Computed values

We ran r2SCAN+D4 on Sb4Te3 (space group #166) and found that its elongation of the equilibrium crystal habit is 1, its Wulff shape flatness is 2.85, its percentage area of the main crystallographic form in the equilibrium habit is 57 %, its surface energy weighted by Wulff facet area fractions is 0.25 J m⁻², its E_f of a 5 nm nanoparticle is -0.006 eV/atom and its sphericity (Wulff construction) is 0.74.
When VNi15Sn4 (115) (space group #123) is calculated with RPBE, the H adsorption energy (RPBE) is -0.75 eV, the OH adsorption energy using the revised PBE functional of Hammer, Hansen and Nørskov is -0.76 eV and the RPBE-calculated ΔE_ads(H) − ΔE_ads(OH) is 0.02 eV.
When NbON (P21/c) is measured, the band gap is 2.1 eV (film) and the optical gap is 2.1 eV (at an unstated temperature, on a film). We ran HSE06 on baddeleyite-type NbON (space group P21/c) and found that its calculated minimum direct band gap is 2.88 eV and its calculated energy gap including spin-orbit interaction is 2.76 eV.
We ran PBEsol on C14 Laves phase ZrTc2 (10-11) and found that its surface energy is 2.8 J m⁻².
When CsHf4S8 (space group #166) is calculated with r2SCAN+rVV10, the mean atomic volume is 30 Å^3/atom.
When K2NiF4-type dicalcium silicate is calculated with r2SCAN (on a learned potential's structures, which DFT didn't relax again where its forces were small, with any size correction from that potential's own relaxations), the Em(V_O) along the lowest-barrier path is 0.69 eV.
When Ca2Al2O5 (space group Ima2) is calculated with r2SCAN+rVV10, the mean atomic volume is 11 Å^3/atom.
When RbGdHgSe3 (space group #63) is calculated with HSE06, the calculated band gap Eg is 2.2 eV.
We ran r2SCAN+rVV10, with faces that a learned potential relaxed and DFT didn't on TiTa8 (space group #139) (face: (0 0 1)) and found that its E_f (5 nm NP, from slabs relaxed by MLIP, not DFT) is 0.413 eV/atom.
When Fe3ZrO8 (space group #71) is calculated with r2SCAN, the largest atom-resolved magnetic moment is 3.20 Bohr magnetons, the volume magnetization μ0M is 0.00 T and the energy of the lowest non-ferromagnetic order relative to the ferromagnetic state is -104 meV per magnetic atom.
When Sc3BO6 (space group #36) is calculated with r2SCAN, the enthalpy of formation is -3.5 eV/atom.
We ran r2SCAN, against HSE06's band edges on the point defect Ni_{i} in La3ScO6 (space group #148) and found that its donor ionisation energy (EC − ED) is 2.56 eV, its acceptor level above the VBM is 4.79 eV and its deepest defect level measured from the nearest band edge is 2.56 eV.
We ran r2SCAN+U on MgVSi2O6 (space group C2/c) and found that its largest atom-resolved magnetic moment is 2.22 Bohr magnetons, its volume magnetization μ0M is 0.00 T and its energy of the lowest non-ferromagnetic order relative to the ferromagnetic state is -70 meV per magnetic atom.
We ran HSE06 on VTe2I2 (space group #12) and found that its calculated band gap Eg is 1.3 eV.
When CePd2Sn3 (110) (space group #57) is calculated with r2SCAN, the surface energy is 0.9 J m⁻².
We ran r2SCAN on AgMoO2(AsO4) (space group #62) and found that its incompressibility is 62 GPa.
We ran r2SCAN on Ra2ZrS4 (space group #139) and found that its mean atomic volume is 29 Å^3/atom.
We ran r2SCAN on the (01-12) surface of Sc5Zr3N8 (space group R-3m) and found that its molecular NH3 adsorption energy (DFT, r2SCAN) is -0.69 eV.
We ran r2SCAN+rVV10 on the point defect H_{i} in Zn4TeSe3 (space group #160) and found that its binding energy of an extra hydrogen atom to the host lattice is -2.05 eV, its excess volume of the cell with one added H atom over the pristine cell is 13.2 Å^3 and its net cell magnetic moment change ΔM for one added H atom is 1 Bohr magnetons.
When Zr2TaC2 (space group #47) is calculated with r2SCAN, the enthalpy of formation is -0.7 eV/atom.
We ran r2SCAN on Mn2Co3Si (space group #164) and found that its ρ_calc is 7.87 g cm⁻³, its energy above the convex hull of competing phases is 24 meV atom⁻¹, its cohesive energy (E_coh) is 4.57 eV/atom and its electronic DOS g(EF) is 0.23 per eV per atom.
When antiperovskite Nd3PbN (210) is calculated with r2SCAN, the surface energy is 1.0 J m⁻².
We ran r2SCAN on Nb2Be (space group I4/mcm) and found that its modulus of elasticity in shear is 91 GPa and its elastic modulus is 232 GPa.
When CdInSbTe (010) (space group #31) is calculated with HSE06, as a correction to r2SCAN+rVV10, the ionisation potential at the HSE06 level is 5.01 eV and the HSE06 electron affinity of the most stable surface is 3.97 eV.